DFT results

K₃Ag₃SbAs in #160, at 4.5 GPa by r2SCAN meta-GGA => median energy of the optical transitions 3.046 eV
Zr₃Ru₂Cu in #65 by r2SCAN meta-GGA => density 8.607 g/cm³, mean distance to the nearest neighbour 2.819 Å, lattice constant a 4.610 Å, lattice constant b 13.91 Å, lattice constant c 3.245 Å, mean distance from the Ru site to its 8 nearest neighbours 2.824 Å
Rh₄NiPtZn₆ in #139 by DFT (PBEsol) => energy of formation -0.39 eV/atom
dry ice (CO₂), at 1 GPa by v2-sregTM (remark: doubtful) => hole mass (harmonic mean over directions) 4.417 m_e
InSb in #166 by r2SCAN meta-GGA => density of states within about 0.2 eV of the Fermi level 0.607 states/eV per atom, mean Fermi velocity 9.782 10⁵ m/s
Cs₂NiH₄ in #139 by r2SCAN meta-GGA (remark: doubtful: it includes the strain energy of another functional's geometry) => energy of formation -0.25 eV/atom
ordered SrYO₂I₀.₅Br₀.₅ in #99 by SevenNet-0 (machine-learned potential) => volume 22.2 Å³/atom
C26H12F2N2O4 in P21/c, at 0.5 GPa by r²SCAN+D3(BJ)-ATM => volume 9.8 Å³/atom; vs measured: C26H12F2N2O4 (P21/c) at ambient pressure: volume = 10.64 Å³/atom (295 K, diffraction)
PbCdS₂ in #156 by HSE06@PBE => calculated smallest direct gap 2.506 eV
Hf₂TiSe₃Te₃ in #156 by r²SCAN+rVV10 => energy of formation -1.21 eV/atom
IrHgS₄ in #10 by HSE06 hybrid DFT => density of states within about 0.2 eV of the Fermi level 0.405 states/eV per atom
HgMoO₄ in #13 by DFT (PBEsol) => lowest optical phonon at the zone centre (negative if imaginary) 56.75 cm⁻¹, mean electronic relative permittivity 6.977, onset of strong absorption (10 per μm) 2.400 eV, refractive index at 589 nm 3.307, extinction coefficient at 589 nm 0.181, refractive index at 193 nm 1.748
ScFeC₂ in #38, +1.6% biaxial strain in the (001) plane by HISS => calculated band gap 0.00 eV
CaPdAg in Imma by SevenNet-0 (machine-learned potential) (remark: without LO-TO splitting) => top optical phonon 217 cm-1
Fe₇Mn in #65 by MACE-MPA-0 (machine-learned potential) => energy of formation 0.02 eV/atom
CsBiS2 in R3m by DFT (PBEsol) => volume 29.7 Å³/atom
double perovskite Ba₂FeMoO₆ by r2SCAN meta-GGA => calculated band gap 0.00 eV
Hf₃Ga₃Al₂ in #47, on the lattice of Ti3Ga3Al2 by r2SCAN meta-GGA => mean distance to the nearest neighbour 2.717 Å, mean distance from the Hf site to its 12 nearest neighbours 2.818 Å
CaAgBi in #186, at 2 GPa by r²SCANh => calculated smallest direct gap 0.459 eV
BaPbHf₂O₆ in #25, +2.25% shear strain between [001] and [010] by HSE06@PBE => calculated smallest direct gap 4.970 eV
Nb₂Ge in #140 by HSE06 hybrid DFT => energy of formation -0.49 eV/atom
MgInSnSb in #99, +1.5% uniaxial strain along [001] by r²SCAN+rVV10 => calculated band gap 0.00 eV
LaAgF4 in P4/mmm by PBEsol+U+D3(BJ) => shear modulus (Hill average) 26.34 GPa, Young's modulus (Hill average) 71.47 GPa, elastic constant C11 151.3 GPa, elastic constant C12 71.22 GPa, elastic constant C13 54.50 GPa
AlWTiHf₂N₅ in #44, +2% uniaxial strain along [010], other dimensions held by PET-OMat-S (machine-learned potential) => energy relative to the unstrained cell 6.432 meV/atom, uniaxial stress, positive in tension 9.506 GPa